Simulation summary

DFT-r2SCAN predicts that orthorhombic Cl$_{2}$O$_{8}$Sr in Fddd, orthorhombic has a density of 3.41 g/cm³, an energy above competing phases of 97 meV/atom and a cohesive energy of 3.17 eV/atom. As measured, Cl2O8Sr (phase not stated) has a density of 3 g/cm³ (298 K).
r2SCAN+U gives cubic F$_{6}$MoScTl$_{2}$ in Fm-3m, cubic a density of 6.07 g/cm³ and an energy above competing phases of 286 meV/atom.
DFT-PBE predicts that orthorhombic Hf$_{2}$Ni in Fddd, orthorhombic has an energy of formation of -0.3 eV/atom.
spin-polarised G0W0@HSE06 (with PBE+U's spin-orbit coupling added) gives tetragonal MnO$_{4}$V$_{2}$ in I4$_{1}$/a, tetragonal (start: HSE06) a band gap by G0W0 from HSE06 with spin-orbit coupling of 3.09 eV, a splitting of the conduction edge between the spins by G0W0 from HSE06 with spin-orbit coupling of 0.14 eV and a margin from the conduction edge up to the lowest empty d level by G0W0 from HSE06 with spin-orbit coupling of 0.00 eV.
DFT-r2SCAN predicts that monoclinic LuO$_{3}$V in Cc, monoclinic has a calculated band gap of 0.4 eV.
DFT-HSE06 gives tetragonal GeMgP$_{2}$ in I-42d, tetragonal a calculated least direct gap of 2.08 eV. In the lab, GeMgP2 (sphalerite, F-43m) shows a band gap of 2.0 eV.
DFT-r2SCAN predicts that orthorhombic ordered Zr$_{0.5}$Ti$_{1.5}$Mo in Cmmm, orthorhombic has a density of 6.83 g/cm³, an energy above competing phases of 97 meV/atom, a cohesive energy of 5.16 eV/atom and a states at Fermi level of 1.22 per eV per atom.
r2SCAN+rVV10 gives Ba2SrBN3 in P4/mmm a calculated band gap of 1.0 eV.
r2SCAN+U predicts that orthorhombic Mn$_{16}$O$_{31}$ in Fmm2, orthorhombic has a bulk modulus of 228 GPa.
DFT-r2SCAN gives tetragonal GaMnSi in P4/nmm, tetragonal an energy above competing phases of 50 meV/atom and a states at Fermi level of 0.31 per eV per atom.
DFT-PBE predicts that NdCu2O4 in C2/c (remark: 4f moments left out) has a largest atomic moment of 0.39 μB, a magnetisation of 0.00 T, a size of the spin polarisation at Fermi level of 0.0 % and a lead of parallel spins over the best other order of -1 meV per magnetic atom.
DFT-HSE06 gives rhombohedral F$_{6}$HgPd$_{2}$ in R3, rhombohedral an energy of formation of -1.4 eV/atom.
r2SCAN+U gives hexagonal Ba$_{8}$Co$_{8}$O$_{23}$ in P6$_{3}$/mmc, hexagonal (remark: the magnetic order is undecided) a net moment of 0.4 μB/atom.
LDA against the same mixture gives PaNi2B2C in I4/mmm (compare: mixture) an energy in LDA above the mixture of its competing phases of -18 meV per atom.
DFT-r2SCAN gives trigonal Au$_{2}$Cs$_{2}$Sb in P-3m1, trigonal a volume of 40 Å³/atom.
DFT-HSE06 gives monoclinic AuCuI$_{2}$ in C2/m, monoclinic a calculated band gap of 2.2 eV.
DFT-r2SCAN gives cubic Al$_{2}$Co$_{3}$Mn$_{3}$ in Pn-3m, cubic a net moment of 0.8 μB/atom.
DFT-r2SCAN predicts that monoclinic O$_{5}$Tl$_{4}$W in P2$_{1}$, monoclinic has a volume of 25 Å³/atom.
r2SCAN+U linear response, Monte Carlo gives Sr2MnTcO5 in Ima2 (transition: Néel) a Néel temperature by linear response of 574 K.
the learned potential PET-MAD, at its own relaxed structure and not DFT's predicts that NaRh2H7 in Cmmm has a volume, as a learned potential alone relaxes it of 7.89 Å³ per atom, a formation energy, as a learned potential alone relaxes it of -0.079 eV per atom and an energy above rivals, as a learned potential alone relaxes it of 80 meV per atom.
DFT-r2SCAN predicts that orthorhombic CuKSe$_{3}$Ti in Cmcm, orthorhombic has a net moment of 0.0 μB/atom.
r2SCANh gives monoclinic O$_{8}$P$_{2}$Pb$_{3}$ in C2/c, monoclinic a volume of 14 Å³/atom. As measured, it has a volume of 13.90 Å³/atom (298 K, diffraction).
DFT-PBE gives Zr6FeIn2 in P-62m an energy of formation of -0.2 eV/atom.
DFT-r2SCAN predicts that tetragonal Ag$_{3}$Ba$_{2}$Br$_{2}$O$_{4}$ in I4/mmm, tetragonal (remark: the crystal is unstable) has an energy to give off O2 of -0.36 eV per molecule.